BEEF-vdW predicts that Ta$_{4}$GaTe$_{4}$Se$_{4}$ (F$\bar{4}$3m) has a near-Fermi-level density of states (DOS, window half-width ≈ 0.4 eV) of 0.598 states/eV per atom.

PET-OMat-S (machine-learned potential) gives Sr2NiCuP2 (P-6m2) a lowest zone-centre optic mode frequency (negative when imaginary) of 92.33 cm-1.

r2SCAN+rVV10 gives a neutral Pb-on-Te antisite in Pb$_{3}$SnSe$_{3}$Te (P4mm) (calculated in a cell of 32 atoms) an average nearest-neighbor outward relaxation at the defect site of -0.042 angstrom and a maximum atomic displacement in the host lattice of 0.161 angstrom.

When bulk AgCd2GaSe4 (Pmn21) is measured, the band gap is 1.7 eV (293 K, optical absorption edge). HSE03 predicts that the (010) surface of AgCd2GaSe4 (Cm) (6.3 Å film) has a calculated lowest direct band-gap energy E$_{dir}$ of 2.041 eV.

PET-OMat-S (machine-learned potential) predicts that Cr6N2AsP (I-42m) has a formation energy per atom of -0.41 eV per atom.

r²SCAN predicts that Zr4CoIrPt2Cu4Al4 (I-42m) has a formation energy per atom of -0.67 eV per atom.

PBEsol gives Nb$_{2}$O$_{2}$F$_{3}$ (C2/c) a formation energy per atom of -2.79 eV per atom.

LDA predicts that the (001) surface of BaPdZn2 (Cmcm) (15.1 Å film) (remark: doubtful: it includes the strain energy of another functional's geometry) has a surface formation energy of 0.84 J/m^2.

Measurements on MgMoO4 (C2/m) find a formation enthalpy of -1400.8 kJ/mol (298 K). SCAN+rVV10 gives magnesium molybdate (MgMoO$_{4}$) (P4/nbm) a formation energy per atom of -2.49 eV per atom.

PBEsol predicts that Ti$_{3}$InN (C2/m) has a near-Fermi-level density of states (DOS, window half-width ≈ 0.2 eV) of 0.668 states/eV per atom.

HSE06 predicts that HfZr3Fe4Cu2 (P1) (remark: doubtful: it includes the strain energy of another functional's geometry) has a formation energy per atom of 0.49 eV per atom.

r²SCAN gives a neutral Ti-on-Ge antisite in TiGeO$_{4}$ (P2$_{1}$2$_{1}$2) (24-atom supercell, referenced to the pure elements) an energy of formation of -4.74 eV.

r²SCAN gives a neutral vacant vanadium site (8-fold site) in V$_{5}$P$_{3}$ (P6$_{3}$/mcm) (32-atom supercell, P-rich conditions) an energy of formation of -0.22 eV.

AM05 predicts that Mn3V2PtC2 (Cm) (remark: doubtful) has a near-Fermi-level density of states (DOS, window half-width ≈ 0.4 eV) of 0.867 states/eV per atom, a spin polarization P close to the Fermi level of 5.08 % and a maximum atom-resolved spin moment of 1.814 μB.

v2-sregTM predicts that a neutral vacant Al site in Y$_{3}$NiCu$_{2}$Al$_{3}$ (P31m) (calculated in a cell of 27 atoms) has a near-Fermi-level density of states (DOS, window half-width ≈ 0.4 eV) of 0.730 states/eV per atom.

HSE06 gives Ba$_{6}$PtS$_{5}$ (C2/m) a volume of 32.9 Å3/atom.

HISS gives Co$_{2}$PtTe$_{6}$(11$\bar{2}$0) (P$\bar{3}$1m) (13.4 Å thick layer) a calculated band gap E$_{g}$ of 0.00 eV.

optB86b-vdW predicts that MgGa$_{2}$(0001) (P6$_{3}$/mmc) (13.6 Å thick layer) has a calculated band gap E$_{g}$ of 0.00 eV.

r2SCAN+D3(BJ) predicts that Ba substituting for Sr in SrCa$_{2}$WN$_{4}$ (Pmn2$_{1}$) (1 in every 4 substituted) (remark: doubtful: it includes the strain energy of another functional's geometry) has a ΔE$_{sub}$ of 0.30 eV.

r2SCAN+D3(BJ) gives a neutral vacant I site (site 1 of 2) in PtBr$_{2}$I$_{2}$ (P$\bar{1}$) (calculated in a cell of 30 atoms) a total spin moment m$_{s}$ of the cell of 1 μB and a maximum atom-resolved spin moment of 0.255 μB.

r2SCAN+D4 predicts that a neutral vacant Sr site (site 2 of 2) in NaSr$_{2}$LaS$_{4}$ (P2/m) (32-atom supercell, referenced to the pure elements) has an energy of formation of 7.93 eV.

SOGGA gives Ti$_{2}$CoZn(110) (P4/mmm) (8.5 Å thick layer) (remark: doubtful: it includes the strain energy of another functional's geometry) a surface formation energy of 2.10 J/m^2.

Experimentally, GeSe (Pnma) has a volume of 22.57 Å³/atom (diffraction). rev-vdW-DF2 predicts that orthorhombic germanium monoselenide has a volume of 23.5 Å3/atom.

TM gives Cd substituting for Al (6-fold site) in Ba3Mg2Al7 (R-3m) (1 in 28) a near-Fermi-level density of states (DOS, window half-width ≈ 0.4 eV) of 0.465 states/eV per atom.